Simulation summary

1. Rb2MnVF6 (space group No. 187): r2SCAN+U volumetric mass density 4.10 g/cc
2. CsNbF6 (space group P3m1): PBE0 calculated E_g (direct) 8.63 eV, volumetric mass density 2.97 g/cc
3. NaMgVO4 (space group R-3): DFT-r2SCAN formation enthalpy -2.66 eV atom⁻¹
4. AuTiF6 (space group No. 65): DFT-r2SCAN calculated E_g (direct) 1.53 eV
5. Rb2Te2 (space group No. 10): r2SCAN+rVV10 formation enthalpy -1.02 eV atom⁻¹
6. KLi4Eu2Sb4 (space group No. 71): DFT-r2SCAN magnetic moment 0.00 μ_B/atom
7. Y2MgFeO6 (space group P21/c): r2SCAN+U volumetric mass density 5.29 g/cc, decomposition energy ΔE_d (compound minus competing phases) 28 meV per atom
8. Ni2SnTe (space group No. 187): DFT-r2SCAN magnetic moment 0.00 μ_B/atom
9. inverse Heusler Mn2CoGe (space group No. 216): DFT-PBE volumetric mass density 8.51 g/cc, decomposition energy ΔE_d (compound minus competing phases) 47 meV per atom, cohesive energy 4.27 eV atom⁻¹, DOS at E_F 1.00 per eV per atom
10. Ni4Be2GaSi (space group No. 123): DFT-r2SCAN volume per atom 10.1 Å³ per atom
11. monoclinic LiVO3 (space group No. 15): DD-r2SCANH calculated band gap 5.90 eV; vs experiment: band gap = 3.1 eV (powder, 295 K, diffuse reflectance)
12. Ca4NiO5 (space group P21/m): r2SCAN+U (remark: the magnetic order is undecided) magnetic moment 0.20 μ_B/atom
13. Eu2Pd6Cu (space group Fm-3m): DFT-r2SCAN magnetic moment 0.00 μ_B/atom
14. Cs2Rb2ZnP2 (space group No. 166): HSEsol magnetic moment 0.00 μ_B/atom
15. Lu2CdSe4 (space group Fd-3m): GW (G0W0@r2SCAN) calculated band gap 2.02 eV
16. BaBiO2Br (space group No. 12): vdW-DF3-opt2 magnetic moment 0.00 μ_B/atom
17. FeVMoO7 (space group No. 2): r2SCAN+U highest magnetic moment on any atom 3.98 μ_B, saturation magnetic polarisation J_s 0.00 T, ferromagnetic stabilization energy relative to the lowest competing magnetic order -5 meV per magnetic atom
18. Y4Pd3 (space group No. 220): DFT-r2SCAN volumetric mass density 6.65 g/cc, decomposition energy ΔE_d (compound minus competing phases) 55 meV per atom, cohesive energy 4.85 eV atom⁻¹, DOS at E_F 0.53 per eV per atom
19. (H3O)AsO3 (space group No. 4): DFT-r2SCAN formation enthalpy -1.09 eV atom⁻¹; vs experiment: (H3O)AsO3 (phase not stated): formation enthalpy = -900 kJ/mol (298 K)
20. cubic perovskite CsYbF3: DFT-PBE volumetric mass density 5.92 g/cc, decomposition energy ΔE_d (compound minus competing phases) -15 meV per atom, cohesive energy 4.47 eV atom⁻¹, DOS at E_F 0.51 per eV per atom
21. CrO(OH) (space group No. 160): r2SCAN+U volumetric mass density 4.06 g/cc; vs experiment: CrO(OH) (bracewellite, Pnma): density = 4.286 g/cm³ (X-ray density)
22. V4Co4Ge5 (space group No. 215): DFT-r2SCAN calculated band gap 0.00 eV
23. BaFe4O7 (space group No. 149): r2SCAN linear response, Monte Carlo Néel temperature from linear-response theory 986 K; vs experiment: BaFe4O7 (phase not stated): Néel temperature = 945 K (Mossbauer spectroscopy)
24. Pb(OH)I (space group No. 156): DFT-HSE06 calculated E_g (direct) 3.55 eV
25. As2O3 (space group No. 42): r2SCAN+D4 volume per atom 18.8 Å³ per atom; vs experiment: As2O3 (P21/c): volume = 16.25 Å³/atom (100 K, diffraction)
26. K2TlSb (space group P63/mmc): DFT-r2SCAN volumetric mass density 4.36 g/cc, decomposition energy ΔE_d (compound minus competing phases) 115 meV per atom, cohesive energy 1.95 eV atom⁻¹, DOS at E_F 0.42 per eV per atom
27. Ag2S4O13 (space group No. 5): DFT-HSE06 calculated band gap 5.06 eV
28. NaHCl2 (space group No. 194): rev-vdW-DF2 energy cost of exfoliation per unit area (ΔE_exf) 7.0 meV/Å^2
29. LiSr6Lu17O32 (space group No. 6): DFT-HSE06 volume per atom 13.7 Å³ per atom
30. BaInSi (space group No. 156): DFT-PBE formation enthalpy -0.36 eV atom⁻¹
31. FeV2Se4 (space group No. 8): DFT-HSE06 calculated E_g (direct) 0.86 eV, volumetric mass density 5.78 g/cc
32. TmIr3B3 (space group No. 176): DFT-PBE bulk elastic modulus 155 GPa